HfNb<sub>5</sub>C<sub>3</sub>N<sub>3</sub> (Cm)
functional: SCAN
remark: doubtful: it includes the strain energy of another functional's geometry
formation energy from the elements: -1.04 eV/atom

beta-tridymite SiO<sub>2</sub>, at 2 GPa
functional: GLLB-SC
m<sub>e</sub>*: 0.63 m_e
lab value: SiO2 (amorphous): electron mass 0.5 m_e (film, tunnelling effective mass, thermally grown thin oxide, Fowler-Nordheim tunnelling)

SiGeP<sub>2</sub>O (P2<sub>1</sub>)
functional: SevenNet-l3i5 (machine-learned potential)
polycrystalline shear modulus in the Voigt-Reuss-Hill approximation: 21.07 GPa
isotropic Young's modulus in the Voigt–Reuss–Hill (VRH) scheme: 48.87 GPa
ν<sub>VRH</sub>: 0.160
polycrystalline longitudinal sound velocity: 4.006 km s⁻¹
polycrystalline shear wave velocity: 2.550 km s⁻¹
Debye characteristic temperature from elastic data: 316.7 K

BaPbTi<sub>2</sub>O<sub>6</sub> (P4/mmm), at 10 GPa
functional: DFT-PBEsol
mean atomic volume: 11.7 A^3/atom

NiSi<sub>2</sub> (I4/mmm)
functional: DFT-PBE
mean atomic volume: 12.9 A^3/atom
lab value: NiSi2 (Fm-3m): volume 13.17 Å³/atom (diffraction)

Mn<sub>3</sub>AlC (Pm-3m), spins alternating (111) planes
functional: DFT (LDA)
remark: doubtful: it includes the strain energy of another functional's geometry
E − E<sub>FM</sub> (FM-initialized reference): 30.52 meV per Mn atom

ThWB<sub>4</sub> (Cmmm)
functional: SevenNet-0 (machine-learned potential)
formation energy from the elements: -0.61 eV/atom

HfWO<sub>5</sub> (Pmn2<sub>1</sub>), -1% biaxial strain in the (100) plane
functional: DFT (r2SCAN)
energy difference ΔE with respect to the unstrained lattice: 3.401 meV atom⁻¹
average in-plane normal stress (+ tensile, − compressive): -3.615 GPa